Calculated properties

Task: estimate the r²SCAN+U+rVV10 result for SrV2F12 (space group C2/c, #15) (no spin).
Answer: calculated minimum direct band gap 3.41 eV

Task: estimate the DFT-r2SCAN result for CsCa2La2BiFe2TiO12 (space group P-1, #2).
Answer: calculated E_gap 1.06 eV

Q: What does DFT-r2SCAN give for Al5C3N (space group P63mc, #186)?
A: The ρ is 3.02 g/cm³, the energy relative to competing phases is 55 meV/atom and the cohesive energy E_c is 5.54 eV/atom.
In the lab, it shows a density of 3.039 g/cm³ (X-ray density, X-ray diffraction).

Task: estimate the DFT-r2SCAN result for the (0001) surface of LiSr3CdAsS3 (space group R3m, #160).
Answer: surface energy per unit area 0.43 J m⁻²

Q: What does the study of adsorption in HSE06+D4 (starting from r²SCAN's structures) give for the (001) surface of Sc2GaTe (space group P21/m, #11)?
A: The HSE06+D4 adsorption energy of oxygen is -2.42 eV.

Q: What does DFT-r2SCAN give for YFeSi (space group P4/nmm)?
A: The formation energy is -0.55 eV/atom.

Task: estimate the HSE06, as a correction to r²SCAN+rVV10 result for the (001) surface of NaSrTeF (space group P4/nmm, #129).
Answer: ionization energy of the lowest-energy surface (HSE06) 4.14 eV and EA (HSE06) 0.90 eV

Task: estimate the DFT-HSE06 result for PbHfO3 (space group P21/c, #14).
Answer: calculated E_gap 3.69 eV
As measured, PbHfO3 (perovskite, Pbam) has a band gap of 3.4 eV (optical measurement).

Task: estimate the DFT-r2SCAN result for Zr7Ge2C6 (space group P63/mmc).
Answer: magnetic moment 0.00 μB per atom

Q: What does DFT-HSE06 give for AgAu2NbTe4 (space group P-42m, #111)?
A: The calculated E_gap is 1.47 eV.

Q: What does DFT-HSE06 give for Ba2AlTaO6 (space group P63mc, #186)?
A: The calculated minimum direct band gap is 5.07 eV, the calculated E_g^SOC is 5.03 eV, the ρ is 7.42 g/cm³ and the energy relative to competing phases is 25 meV/atom.

Task: estimate the DFT-HSE06 result for CaSnN2 (space group I41/amd, #141).
Answer: calculated minimum direct band gap 2.30 eV, calculated E_g^SOC 2.29 eV, ρ 5.86 g/cm³ and energy relative to competing phases 106 meV/atom
Experiment gives CaSnN2 (R-3m) a band gap of 2.3 eV (UV-vis diffuse reflectance).